First-principles data

HSE06 hybrid DFT run on α-TiNI in Pmmn finished: HSE06 band gap = 0.54 eV
GGA-PBE run on monoclinic (H3O)YF4 in Cc finished: density ρ = 3.15 g cm⁻³, decomposition energy ΔE_d (compound minus competing phases) = 31 meV/atom, cohesion energy = 4.61 eV/atom
r2SCAN meta-GGA run on tetragonal NaInAl2Se4 in I422 finished: cell volume per atom = 25 Å³ per atom
r2SCAN meta-GGA run on orthorhombic Cs2GeP2 in Ibam finished: cell volume per atom = 35 Å³ per atom
r2SCAN meta-GGA run on tetragonal BaPd2Si2 in I4/mmm finished: formation energy from the elements = -0.7 eV/atom
r2SCAN meta-GGA run on Zn2Ti3O8 in P4332 finished: cell volume per atom = 11 Å³ per atom
an optimally tuned hybrid (PBE-based, with a spin-orbit correction) run on monoclinic Rb2CuTaS4 in C2 finished: theoretical band gap indirectness (E_dir − E_g) from the optimally tuned hybrid = 0.21 eV
r2SCAN meta-GGA run on tetragonal SrCaF4 in P4/nmm finished: formation energy from the elements = -4.2 eV/atom
GGA-PBE run on triclinic Cs6Gd2I5Cl7 in P1 finished: maximum on-site magnetic moment = 6.88 μB, magnetisation μ_0M = 0.16 T, magnetic energy difference ΔE = E_other − E_FM (lowest-energy other order) = 0.0 meV per magnetic atom
GGA-PBE run on orthorhombic TaMo2B2 in Pmmn, spin polarization neglected finished: density ρ = 11.01 g cm⁻³, cohesion energy = 7.17 eV/atom, DOS at the Fermi level = 0.48 per eV per atom
TASK run on AlVN2 in P63/mmc finished: theoretical energy difference ΔE_g between the smallest direct and fundamental band gaps in TASK = 0.40 eV
r2SCAN meta-GGA run on monoclinic Sr3MgSn2 in P2_1/m finished: magnetization M = 0.0 Bohr magnetons per atom
r2SCAN meta-GGA run on β-LiGaO2 finished: density ρ = 4.21 g cm⁻³, decomposition energy ΔE_d (compound minus competing phases) = -87 meV/atom, cohesion energy = 4.74 eV/atom; vs measured: density 4.19 g/cm³ (orthorhombic, class 2mm)
a learned potential, harmonic, on a structure that the potential relaxed and DFT didn't run on tetragonal Na4CoO4 in P-42_1c finished: minimum optical mode frequency at Γ from a machine-learning force field (MLFF, imaginary modes negative) = 88 cm⁻¹, highest zone-centre mode wavenumber from an ML force field neglecting LO/TO splitting = 659 cm⁻¹, MLIP-predicted frequency of the softest cell-doubling mode (negative for an unstable mode) = 19 cm⁻¹, frequency of the most unstable phonon mode with a machine-learned interatomic potential (negative, or 0 if all modes are stable) = 0 cm⁻¹, upper limit of the phonon spectrum predicted by an ML potential = 661 cm⁻¹, average phonon frequency from a machine-learning interatomic potential = 288 cm⁻¹
r2SCAN meta-GGA run on orthorhombic Np3Rh3Ga8 in Imm2 finished: formation energy from the elements = -0.6 eV/atom
r2SCAN meta-GGA run on KBaHgBi in P4/nmm finished: cell volume per atom = 38 Å³ per atom
HSE06 hybrid DFT run on LaB4N5 in P21 finished: theoretical band gap E_g = 3.5 eV
r2SCAN+rVV10 run on La4BiO4I in P4/mmm finished: density ρ = 6.90 g cm⁻³, decomposition energy ΔE_d (compound minus competing phases) = 30 meV/atom, cohesion energy = 6.32 eV/atom, DOS at the Fermi level = 0.21 per eV per atom
r2SCAN meta-GGA run on tetragonal Cs3BiF6 in P4_2/m finished: magnetization M = 0.0 Bohr magnetons per atom
r2SCANh run on LN-type ZnSnO3 finished: theoretical minimum direct band gap = 3.01 eV, density ρ = 6.92 g cm⁻³, decomposition energy ΔE_d (compound minus competing phases) = 32 meV/atom; vs measured: band gap 3.4 eV
r2SCAN meta-GGA run on MgV2Ni3Sb3 in Imm2 finished: cell volume per atom = 17 Å³ per atom
isotropic Eliashberg theory in PBEsol run on ReRu in Pmma finished: isotropic Eliashberg T_c = 1.5 K
r2SCAN meta-GGA run on tetragonal YFe2Si2 in I4/mmm, spin polarization neglected finished: cell volume per atom = 15 Å³ per atom
r2SCAN+D4 run on rhombohedral La2CCl2 in R-3m finished: density ρ = 4.53 g cm⁻³
HSE06 hybrid DFT run on rhombohedral NaLuCdTe3 in R3m finished: magnetization M = 0.0 Bohr magnetons per atom
r2SCAN meta-GGA run on monoclinic BaTiS3 in Cm finished: density ρ = 4.03 g cm⁻³, decomposition energy ΔE_d (compound minus competing phases) = 12 meV/atom, cohesion energy = 5.04 eV/atom
the Hubbard-I limit (on PBEsol, with multiplets scaled to measurement) run on orthorhombic Yb2O3 in Pmma finished: valence-band-to-4f charge-transfer energy = 4.2 eV, rare-earth valence (Hubbard-I) = 3
HSE06 hybrid DFT run on cubic Cs3YF6 in Fm-3m finished: magnetization M = 0.0 Bohr magnetons per atom
GGA-PBE run on orthorhombic Cs2HgPb in Cmcm finished: density ρ = 5.55 g cm⁻³, decomposition energy ΔE_d (compound minus competing phases) = 17 meV/atom, cohesion energy = 1.37 eV/atom
r2SCAN+rVV10 run on CdI2-type IrTe2 finished: density ρ = 10.17 g cm⁻³, decomposition energy ΔE_d (compound minus competing phases) = 37 meV/atom, cohesion energy = 4.51 eV/atom, DOS at the Fermi level = 0.57 per eV per atom; vs measured: density 10.3 g/cm³ (X-ray density)
r2SCAN+U run on tetragonal KCrCl3 in I4/mcm finished: maximum on-site magnetic moment = 3.48 μB, magnetisation μ_0M = 0.38 T, magnitude of the spin polarisation of the Fermi-level density of states = 100 %, magnetic energy difference ΔE = E_other − E_FM (lowest-energy other order) = 9 meV per magnetic atom
r2SCAN+D4 run on monoclinic C2HPN2 in Cm finished: cell volume per atom = 17 Å³ per atom